Computed values

| Crystal | Space group | System | Method | Remark | Result | experimental value |
|---|---|---|---|---|---|---|
| Al2PAs | R3m | (11-20) surface, 5.9 Å film | PBEsol | - | electron affinity 5.20 eV | - |
| CuAgS | Cmcm, no. 63 | (010) face, 6.8 Å thick | LAK | doubtful: it includes the strain energy of another functional's geometry | surface energy 0.35 J/m2 | - |
| Nb5CN4 | I4/m, no. 87 | (110) face, 19.7 Å thick | r2SCAN | doubtful: it includes the strain energy of another functional's geometry | surface energy 1.65 J/m2 | - |
| NiAs-type MgTe | - | (10-10) face, 18.1 Å thick | PBEsol | - | theoretical smallest direct gap 1.418 eV | bulk MgTe (F-43m): band gap 3.5 eV (quoted in the Experimental column of Table 1) |
| monoclinic ZrO2 | P21/c, no. 14 | (001) face, 5.2 Å thick | PBEsol | - | electron affinity 3.20 eV | ZrO2 (phase not stated): electron affinity 2.07 eV |
| GaInNSb | R3m, no. 160 | - | PET-MAD-S 1.6 (machine-learned potential) | - | volume 21.7 Å³/atom | - |
| Hf2TiSnO8 | Immm | - | r2SCAN | - | hole mass (harmonic mean over directions) 1.848 m_e | - |
| Ga3P2As | P3m1, no. 156 | (11-20) face, 5.8 Å thick | LDA | - | electron affinity 5.24 eV | - |
| Si2GeN4 | P21/m, no. 11 | (010) face, 4.4 Å thick | PBEsol | - | surface energy 2.74 J/m2 | - |
| ordered Ge1.5Si1.5N4 | Cc, no. 9 | gallium replacing germanium (site 1 of 3), site fraction 1/6 | SCAN | - | net spin moment of the cell 1 μB; largest spin moment on one atom 0.230 μB | - |
| BaAl4 | I4/mmm | (100) surface, 9.1 Å film | PBE | - | density of states within about 0.2 eV of the Fermi level 0.490 states/eV per atom | - |
| Al8Cu2RuCo | I4/mmm, no. 139 | - | PW91 | - | density of states within about 0.4 eV of the Fermi level 0.508 states/eV per atom | - |